DFT results

At the PBE level, rhombohedral Pa3UN6 (space group #146) shows an energy of formation of -1.45 eV per atom.
At the HSE06 level, orthorhombic FrBaF3 (space group #62) shows a computed least direct gap of 7.28 eV, a computed band gap with spin-orbit coupling of 7.12 eV, a density of 5.41 g/cm³ and an energy above competing phases of 31 meV/atom.
At the r²SCAN+D4 level, tetragonal Li2ZrSiO5 (space group #129) shows a net moment of 0.00 μB per atom.
According to r²SCAN+rVV10, monoclinic Rb2Cr3S4 (space group #8) has a volume of 24.5 Å³ per atom.
At the PBE level, tetragonal YIr2Ga2 (space group #129) shows a volume of 18.3 Å³ per atom.
According to r2SCAN, LaNiBN (space group P4/nmm) has a volume of 13.0 Å³ per atom. In the lab, it shows a volume of 13.29 Å³/atom (diffraction).
According to r²SCAN+rVV10, NiGa2S4 (space group P-3m1) has a volume of 19.4 Å³ per atom.
At the r2SCAN level, Li9Cr2N7 (space group P1) shows an energy of formation of -0.72 eV per atom.
According to r²SCAN+rVV10, tetragonal KTcO2F (space group #123) has a volume of 12.7 Å³ per atom.
At the optB86b-vdW level, TlSe-type TlS shows an energy of formation of -0.25 eV per atom. When TlS (I4/mcm) is measured, the formation enthalpy is -52.72 kJ/mol (298 K).
According to HSE06, tetragonal Ca2IrH5 (space group #129) has a computed band gap of 1.58 eV.
According to r2SCAN, tetragonal Sr3CrOsO7 (space group #107) has a largest atomic moment of 2.15 μB, a magnetisation of 0.00 T, a size of the spin polarisation at Fermi level of 0.0 % and a lead of parallel spins over the best other order of -138 meV per magnetic atom.
At the r2SCAN level, monoclinic RbNaNiO3 (space group #15) shows an energy of formation of -1.26 eV per atom.
According to derived from G0W0 from HSE06, tetragonal BaH2 (space group #136) (start: HSE06) has a widening of HSE06's gap by G0W0 of 1.70 eV.
At the HSE06 level, tetragonal K2UO4 (space group #139) shows a computed band gap of 3.92 eV.
At the r²SCAN+U level, tetragonal Tl2CuNiCl6 (space group #87) shows a density of 5.26 g/cm³ and an energy above competing phases of 33 meV/atom.
According to r²SCAN+rVV10, BaNiN (space group P42/mmc) has a density of 6.35 g/cm³, a cohesive energy of 4.54 eV/atom and a states at Fermi level of 0.414 per eV per atom.
At the LDA level, monoclinic ordered W0.5Mo0.5NiIr (space group #11) shows a volume of 13.0 Å³ per atom.
At the r²SCAN+U level, monoclinic Cr(BF4)F (space group #5) shows a largest atomic moment of 3.09 μB, a magnetisation of 0.00 T and a lead of parallel spins over the best other order of -18 meV per magnetic atom.
According to PBEsol+DMFT at 600 K with a fixed double counting, paramagnetic, orthorhombic CaFe3O5 (space group #63) (double counting: fixed, kelvin: 600) has a paramagnet's largest lasting local moment along one axis by DMFT of 4.1 μB and a largest instantaneous local moment along one axis by DMFT of 4.18 μB.
According to r²SCAN+rVV10, monoclinic Hf(SeO3)2 (space group #12) has a computed band gap of 4.29 eV.
According to r2SCAN, vacancy-ordered double perovskite Rb2TeCl6 (space group #225) has a density of 3.10 g/cm³, an energy above competing phases of -87 meV/atom and a cohesive energy of 2.77 eV/atom. When it is measured, the density is 3.146 g/cm³.
According to PBE, tetragonal Ce2MoTcSi2 (space group #115) has a largest atomic moment of 0.13 μB, a magnetisation of 0.03 T, a size of the spin polarisation at Fermi level of 13 % and a lead of parallel spins over the best other order of 0.0 meV per magnetic atom.
At the r²SCANh level, tetragonal Ba2CaWO6 (space group #87) shows a net moment of 0.00 μB per atom.
According to HSE06, monoclinic PdSe2Cl6 (space group #15) has a computed band gap of 2.59 eV.
According to r2SCAN, Cs2RbCl3 (space group Cmmm) has an electronic permittivity by r2SCAN of 2.71.
At the r2SCAN level, LiMnIrH6 (space group F-43m) shows a largest atomic moment of 4.26 μB, a magnetisation of 0.00 T and a lead of parallel spins over the best other order of -32 meV per magnetic atom.
According to r²SCANh, Sr4Sn3VO12 (space group P21) has a density of 6.17 g/cm³.
At the r²SCAN+rVV10 level, orthorhombic NaNiO2 (space group #59) shows a density of 4.87 g/cm³, an energy above competing phases of 8 meV/atom and a cohesive energy of 4.37 eV/atom. In the lab, NaNiO2 (monoclinic low-temperature form, C2/m) shows a density of 4.72 g/cm³.
According to DD-r²SCANH with spin-orbit coupling, monoclinic As2O3 (space group #9) has an excess of the least direct gap over the band gap by DD-r2SCANH of 0.25 eV.
At the PBEsol level, rhombohedral RbGeF3 (space group #161) shows a density of 3.61 g/cm³.
According to a learned potential, which relaxed it where DFT didn't, orthorhombic K2CrP2 (space group #72) has a volume, as a learned potential alone relaxes it of 25.97 Å³ per atom, a formation energy, as a learned potential alone relaxes it of -0.427 eV per atom and an energy above rivals, as a learned potential alone relaxes it of 9 meV per atom.